Calculated properties

Formula & Space group & System & Theory & Remark & Computed band gap E$_{g}$ [eV] & experimental value \\
\hline
PtSnTe & P213 & - & HSE06 & - & 0.25 & - \\
orthorhombic Br$_{9}$Nb$_{2}$S$_{4}$Tl$_{5}$ & Immm, No. 71 & - & HSE06 with spin-orbit coupling & - & 2.55 & - \\
orthorhombic ordered GaAl$_{2}$O$_{5}$ & Pnnm, No. 58 & - & HSE06 & - & 5.66 & - \\
Ca2AlF7 & Pnma & - & HSE06 & - & 9.60 & - \\
monoclinic InSb$_{2}$Se$_{3}$ & C2/m, No. 12 & - & HSE06 & - & 0.00 & - \\
trigonal Sb$_{2}$SnTe$_{6}$Tl$_{2}$ & P$\bar{3}$1m, No. 162 & - & HSE06 & - & 0.00 & - \\
rhombohedral B$_{6}$C$_{3}$CeTh$_{2}$ & R$\bar{3}$m, No. 166 & - & r2SCAN & - & 0.00 & - \\
Y11PtF36 & P1 & - & HSE06 & - & 3.37 & - \\
monoclinic F$_{8}$HfO$_{40}$Ti$_{7}$Tl$_{8}$W$_{8}$ & Cm, No. 8 & - & r2SCANh & - & 4.20 & - \\
hexagonal AgLa$_{3}$S$_{7}$Si & P6$_{3}$, No. 173 & - & HSE06 & - & 2.79 & - \\
LaSeS & P21/c & - & r2SCAN+rVV10 & - & 0.00 & - \\
monticellite (CaMgSiO4) & Pnma & - & r2SCAN0 & - & 7.75 & - \\
orthorhombic GeN$_{2}$Zn & Pna2$_{1}$, No. 33 & - & HSE06 & - & 3.30 & band gap 3.3 eV (orthorhombic) \\
monoclinic O$_{28}$Si$_{7}$TcY$_{8}$ & Cm, No. 8 & - & r2SCAN0 & - & 3.59 & - \\
tetragonal Rb$_{2}$S$_{4}$SnZn & I$\bar{4}$, No. 82 & - & HSE06 & - & 3.10 & - \\
triclinic ordered SiSe$_{0.875}$S$_{0.125}$ & P$\bar{1}$, No. 2 & - & HSE06 & - & 0.55 & - \\
tetragonal Al$_{4}$C$_{2}$SSe & I$\bar{4}$, No. 82 & - & HSE06 & - & 2.28 & - \\
rhombohedral BiTe$_{3}$Tm & R3m, No. 160 & - & HSE06+D3 & 4f levels left out & 1.11 & - \\
triclinic Mg$_{3}$Al$_{4}$Hf(HPO$_{4}$)$_{4}$(PO$_{4}$)$_{4}$·8H$_{2}$O & P1, No. 1 & - & HSE06 & - & 2.75 & - \\
CdBeS2 & Pna21 & - & HSE06 & - & 3.61 & - \\
hexagonal GaS & - & start: r²SCAN & GW (G0W0@r2SCAN) & - & 2.73 & band gap 2.5 eV \\
Ca11Mg(O2)6F12 & P1 & - & HSE06 & - & 5.63 & - \\
Cs15NaTa8I48 & Cm & - & HSE06 & - & 0.96 & - \\
cubic ordered Mg$_{0.25}$Cd$_{0.75}$S & P$\bar{4}$3m, No. 215 & - & DD-r2SCANH with spin-orbit coupling & - & 3.29 & - \\
LiNdTi2O6 & Pmc21 & - & HSE06 & 4f levels left out & 4.73 & - \\
pyrochlore Cr$_{2}$O$_{7}$Y$_{2}$ & - & - & HSE06 & - & 1.98 & - \\
BaZnO2 & P3121 & - & DD-RSH-CAM with spin-orbit coupling & - & 5.47 & - \\
monoclinic Cu$_{2}$S$_{3}$SeSiZn & Pc, No. 7 & - & HSE06 & - & 2.79 & - \\
Mg4ZnO5 & C2/m & - & an optimally tuned hybrid with spin-orbit coupling & - & 6.93 & - \\
α-SnS & Pnma & - & G0W0 with spin-orbit coupling & - & 1.36 & band gap 1.15 eV (orthorhombic layered, 80 K, optical absorption) \\
rhombohedral Ag$_{2}$GeLi$_{2}$ & R$\bar{3}$m, No. 166 & - & r2SCAN & - & 0.00 & - \\
BaSr5O6 & C2/m & - & r2SCAN & - & 3.44 & - \\